Computed values

* Au<sub>6</sub>CaSi<sub>2</sub> (space group I4/mmm): r2SCAN meta-GGA average volume per atom 18.3 Å3/atom
* NaP2N3H2 (space group P31m): HSE06 hybrid DFT average volume per atom 13.6 Å3/atom
* AgFeF4 (space group R-3): r2SCAN meta-GGA average volume per atom 13.1 Å3/atom
* Mn3Al8O18 (space group P2/c): r²SCAN+U average volume per atom 8.8 Å3/atom
* IrCoFe<sub>2</sub> (space group P4/mmm): r²SCAN+rVV10 average volume per atom 12.4 Å3/atom
* OsTlF<sub>6</sub> (space group R-3): r2SCAN meta-GGA average volume per atom 15.8 Å3/atom
* clinobisvanite (bismuth vanadate): DFT (PBE) average volume per atom 12.7 Å3/atom [experimental value: volume 12.93 Å³/atom (4 K, diffraction)]
* BeFe<sub>4</sub>B (space group P4/nbm): r2SCAN meta-GGA average volume per atom 9.7 Å3/atom
* Cs<sub>2</sub>ZrF<sub>6</sub> (cesium hexafluorozirconate) (space group P-3m1): r²SCAN0 average volume per atom 19.4 Å3/atom [experimental value: volume 19.81 Å³/atom (diffraction)]
* Co<sub>2</sub>La<sub>2</sub>GeSi (space group P4mm): r2SCAN meta-GGA average volume per atom 20.5 Å3/atom
* CNI (space group R3m): r²SCAN+D4 average volume per atom 25.9 Å3/atom
* Ta5Ni2Ge3 (space group P21/m): r2SCAN meta-GGA average volume per atom 15.4 Å3/atom
* CaMnSn (space group P-62m): r2SCAN meta-GGA average volume per atom 24.5 Å3/atom [experimental value: CaMnSn (P4/nmm): volume 25.13 Å³/atom (diffraction)]
* Lu2CSb (space group P63/mmc): r2SCAN meta-GGA average volume per atom 20.2 Å3/atom
* LiBe6H13 (space group P21/c): r2SCAN meta-GGA average volume per atom 8.0 Å3/atom
* P<sub>2</sub>H<sub>4</sub>Cl<sub>2</sub> (space group Cm): r²SCAN+D4 average volume per atom 17.5 Å3/atom
* GaB<sub>4</sub>O<sub>6</sub>N (space group P6<sub>3</sub>mc): r2SCAN meta-GGA average volume per atom 7.8 Å3/atom
* V<sub>3</sub>LiS<sub>4</sub> (space group P-3m1): r2SCAN meta-GGA average volume per atom 15.8 Å3/atom
* KF<sub>2</sub> (space group R-3m): r²SCAN+rVV10 average volume per atom 15.7 Å3/atom
* CaPtSn (space group Pnma): r2SCAN meta-GGA average volume per atom 22.4 Å3/atom
* GaAgTl<sub>2</sub>F<sub>6</sub> (space group C2/m): r2SCAN meta-GGA average volume per atom 15.9 Å3/atom
* BaNiSb (space group P63/mmc): r²SCAN+rVV10 average volume per atom 27.6 Å3/atom
* CuSiO<sub>3</sub> (copper metasilicate) (space group Pmma): DFT (PBE) average volume per atom 13.7 Å3/atom [experimental value: CuSiO3 (R-3): volume 15.50 Å³/atom (diffraction)]
* Co<sub>2</sub>ZnO<sub>3</sub> (space group Cmc2<sub>1</sub>): r²SCAN+U average volume per atom 11.9 Å3/atom